DFT results

With PBE, we obtain for rhombohedral VGe2Bi in R3m a net spin moment of 0.36 μ_B/atom.

Calculations on NaNiSi2O6 in C222 with PBE+U yield a lattice parameter a of 5.532 Å, a cell parameter along the b axis of 9.496 Å and a length of lattice vector c of 5.533 Å.

With PW91, we obtain for tetragonal LiZnPS4 (lithium zinc thiophosphate) in I-4 (P = 0.5 GPa) a calculated energy band gap of 2.65 eV. As measured, LiZnPS4 (I-4) at ambient pressure has an optical gap of 3.38 eV (at an unstated temperature).

Calculations on tetragonal lead zirconium tin oxide Pb2ZrSnO6 in P4/mmm with SevenNet-0 (machine-learned potential) (remark: without LO-TO splitting) yield a highest optical phonon frequency at Γ of 718 cm-1.